According to GGA-PBEsol, Zr5Ge3 (P63/mcm) (+2% uniaxial strain parallel to [0001]) has a mean transverse strain of -0.304 %. At the HSE03 level, CuGaSn2O6 (Pmm2) (keeping the CuInSn2O6 lattice) shows a net moment of 0.0 μB/atom. According to GGA-PBE, Mg4PTe2Br (Pmm2) has a volume of 31 Å³/atom. As measured, InN (wurtzite, P63mc) has a density of 6810 kg/m³ (300 K). At the GGA-PBE level, InN (P63/mmc) shows a density of 7.956 g/cm³, a mean distance to the nearest neighbour of 2.380 Å, a lattice constant a of 3.299 Å, a lattice constant c of 5.707 Å and a shortest distance from In to another atom of 2.380 Å. At the r2SCAN+rVV10 level, h-BN (P63/mmc) (+1.5% uniaxial strain parallel to [1-100]) shows an energy relative to the unstrained cell of 5.203 meV/atom and a uniaxial stress, positive in tension of 12.90 GPa. At the PET-MAD-S 1.6 (machine-learned potential) level, GaAl3B2N6 (P3m1) shows a volume of 9 Å³/atom. According to PBE+D3(BJ), SbVTe4 (P-6m2) has a lattice constant a of 3.617 Å, a lattice constant c of 14.12 Å, a density of 7.091 g/cm³ and a mean distance to the nearest neighbour of 2.870 Å. At the GGA-PBE level, SnWO5 (Pm) (-1% biaxial strain parallel to (001)) (remark: doubtful) shows a hole mass (harmonic mean over directions) of 2.151 m_e. At the GGA-PBE level, Tl3AsS3 (R3m) ([0001]–[11-20] shear strain: +6.75%) shows a mean electron mass of 0.33 m_e. According to optB88-vdW, AlB2As3 (P-6m2) (at 6 GPa) has a density of states within about 0.4 eV of the Fermi level of 0.261 states/eV per atom. At the REBO (force field) level, a 2D sheet of MoS2 (biaxial in-plane strain ε = +3%) shows a lowest optical phonon at the zone centre (negative if imaginary) of 279.5 cm⁻¹. At the LAK level, Si3Ge5 (Cm) shows a computed smallest direct gap of 0.702 eV. According to GGA-PBE, Te2SeO9 (P-3m1) (at 12 GPa) has a change in volume of -8.171 %. At the WC level, Ta2Nb4C3 (C2/m) (C2/m atomic arrangement with 44% mixed pairs) shows a computed band gap of 0.0 eV. Measurements on ZnS (F-43m) find a highest zone-centre phonon of 277 cm⁻¹ (Raman scattering at room temperature). At the GGA-PBE level, cubic ZnS (remark: without LO-TO splitting) shows a top optical phonon of 261 cm-1. At the GGA-PBEsol level, fcc Ta (remark: doubtful: it includes the strain energy of another functional's geometry) shows an energy relative to the bcc structure of 269.7 meV/atom. According to LDA, AgBF4 (Cmcm) has an energy of formation of -2.4 eV/atom. According to LDA, TaRu2N3 (P-6m2) has a density of states within about 0.2 eV of the Fermi level of 0.961 states/eV per atom. According to MACE-MPA-0 (machine-learned potential), BaZrSi2 (Amm2) has a bulk modulus of 48 GPa. At the GGA-PBEsol level, Au2CoSn (C2/m) (under 0.5 GPa) shows a lattice constant a of 4.463 Å, a lattice constant b of 4.468 Å, a lattice constant c of 6.893 Å, a density of 13.81 g/cm³, a mean distance to the nearest neighbour of 2.741 Å and a mean distance from the Co site to its 8 nearest neighbours of 2.655 Å. At the vdW-DF-C09 level, HfMo3N4 (Cmmm) shows an energy of formation of -0.9 eV/atom. At the MACE-MPA-0+D3(BJ) (machine-learned potential) level, HfZrTi2O8 (Pm) (+1% biaxial strain parallel to (001)) shows a volume of 12 Å³/atom. According to GGA-PBE, In2AsSb (R-3m) has a volume of 26 Å³/atom. At the PET-OMat-S (machine-learned potential) level, Ir2Al9 (P21/c) (-3.6% uniaxial deformation along [001], cell otherwise fixed) shows an energy relative to the unstrained cell of 14.32 meV/atom and a uniaxial stress, positive in tension of -7.965 GPa. In experiments on unstrained AlP (zincblende, F-43m), the zone-centre TO phonon is 439.4 cm⁻¹ (single crystal). At the PET-OMat-S (machine-learned potential) level, zinc-blende AlP (F-43m) (-3% uniaxial strain parallel to [110]) (remark: without LO-TO splitting) shows a top optical phonon of 437 cm-1. In experiments on PbO2 (P42/mnm), the highest zone-centre phonon is 653 cm⁻¹ (Raman). At the GGA-PBEsol level, β-PbO2 (P42/mnm) (remark: without LO-TO splitting) shows a top optical phonon of 624 cm-1. At the GGA-PBE level, GeSi5N8 (R-3m) (under 1.5 GPa) shows a lattice constant a of 5.551 Å, a lattice constant c of 13.66 Å, a density of 4.441 g/cm³, a mean distance to the nearest neighbour of 1.824 Å, a shortest distance from N to its first shell of neighbours of 1.784 Å and a longest distance from N to its first shell of neighbours of 1.962 Å. At the GGA-PBE level, Ca2ZrTiO6 (Pmm2) (keeping the Pb2ZrTiO6 lattice) shows a mean distance to the nearest neighbour of 2.020 Å and a mean distance from the Ca site to its 8 nearest neighbours of 2.680 Å. According to MACE-MPA-0 (machine-learned potential), Hf3NbO8 (P4/mmm) (remark: without LO-TO splitting) has a top optical phonon of 682 cm-1. According to LAK, BaSrZrPbO6 (F-43m) has a mean electron mass of 0.37 m_e. At the vdW-DF-cx level, BaS (F-43m) shows an energy relative to the rocksalt structure of 348.7 meV/atom. Measurements on Sb2Se3 (Pnma) find a formation enthalpy of -127.7 kJ/mol (298 K). At the SevenNet-0+D3(BJ) (machine-learned potential) level, rhombohedral Sb2Se3 (R-3m) shows an energy of formation of -0.3 eV/atom.